First-principles data

Q: What does r2SCAN give for CaMgPd2Si2 (P-3m1) (+0.5% uniaxial strain along [11-20])?
A: The average transverse strain is -0.164 %.

Task: estimate the LDA result for Na₃Sc₃Ga₂N₆ (P6̄) (remark: doubtful: it includes the strain energy of another functional's geometry).
Answer: formation energy per atom -0.72 eV/atom

Q: What does r2SCAN+D3(BJ) give for C₄H₆N₄O₃S₂ (P1̄) (at 2 GPa) (remark: doubtful: the cell isn't fully relaxed)?
A: The volume is 9.5 Å³ per atom.
As measured, C4H6N4O3S2 (P-1) at ambient pressure has a volume of 10.81 Å³/atom (100 K, diffraction).

Q: What does HSE06+D3(BJ) give for NiS₂ (P6₃mc)?
A: The electronic density of states near the Fermi level (within about 0.2 eV) is 0.213 states/eV per atom.

Q: What does PET-OMat-S (machine-learned potential) give for Ru₇Co₃ (P6̄m2)?
A: The volume is 13.0 Å³ per atom.

Task: estimate the PBEsol result for BaMg₂Si₂O₇ (C2/c) (+1% uniaxial strain along [100]).
Answer: static dielectric constant ε0 10.2

Task: estimate the TM result for UAl₃ (Pm3̄m) (+0.75% uniaxial strain along [001]) (remark: not the ground state; doubtful).
Answer: mean Fermi velocity ⟨vF⟩ 2.507 10⁵ m/s

Task: estimate the PBEsol result for beta-MnB (-1.5% uniaxial strain along [010]).
Answer: longest B bond length in the first coordination shell 1.784 angstrom and average transverse strain 0.423 %

Task: estimate the HSE06 result for Ru₄IrRhSi₂ (P4̄m2) (on the lattice of Fe4IrRhSi2).
Answer: computed band gap Eg 0.00 eV

Q: What does MS-PBEl give for LaPbBi₂ (P4/mmm)?
A: The volume is 30.6 Å³ per atom.

Task: estimate the LDA+U result for GdCoC₂ (Cc).
Answer: computed band gap Eg 0.00 eV

Q: What does B3LYP give for ScPbIO₆ (P312) (on the lattice of GaPbIO6)?
A: The computed band gap Eg is 3.73 eV.

Task: estimate the r2SCAN result for SrRhIrGe2 (I-4m2) (+0.5% biaxial strain in the (110) plane).
Answer: a 4.203 angstrom, lattice parameter c 10.90 angstrom, density 9.108 g/cc, average nearest-neighbor distance ⟨dNN⟩ 2.625 angstrom, shortest center-to-vertex distance in the Sr coordination polyhedron 3.298 angstrom and longest Sr bond length in the first coordination shell 3.441 angstrom

Q: What does PBEsol give for Hf6PtSn (P-3) (+1.5% biaxial strain in the (0001) plane)?
A: The volume is 20.2 Å³ per atom.

Task: estimate the PBEsol+U result for Zn2Hg2SSe3 (P3m1).
Answer: volume 24.3 Å³ per atom

Q: What does PBEsol+DMFT give for Ta₃Co₄Cu (Pmmm)?
A: The computed band gap Eg is 0.00 eV.

Task: estimate the LDA result for Li₂AgF₃ (P3̄m1).
Answer: electron effective mass 1.05 m0

Task: estimate the PBEsol result for Nb4Ga3 (P6/mmm).
Answer: volume 16.1 Å³ per atom

Q: What does HSE06 give for HfTi₂Zn₂Al₂ (C2/m)?
A: The electronic density of states near the Fermi level (within about 0.4 eV) is 0.545 states/eV per atom.

Q: What does r2SCAN give for SrZrO₃ (Cmcm) (at 7.5 GPa)?
A: The a is 8.052 angstrom, the b-axis lattice constant is 8.179 angstrom, the lattice parameter c is 8.127 angstrom, the density is 5.631 g/cc, the average nearest-neighbor distance ⟨dNN⟩ is 2.167 angstrom and the shortest center-to-vertex distance in the Zr coordination polyhedron is 2.072 angstrom.
When SrZrO3 (Pnma) at ambient pressure is measured, the density is 5.48 g/cm³.

Task: estimate the PBEsol result for LiZrNiIn (P4₂22).
Answer: incompressibility 91 GPa

Q: What does r2SCAN give for Cu₂ZnSiSSe₃ (P1)?
A: The volume is 20.3 Å³ per atom.

Task: estimate the rSCAN result for Mn₃Pb (P4mm).
Answer: electronic density of states near the Fermi level (within about 0.4 eV) 0.732 states/eV per atom and largest local spin magnetic moment μ_spin 3.929 μ_B

Q: What does PBEsol give for Li2YScTe4 (P2/m)?
A: The incompressibility is 38 GPa.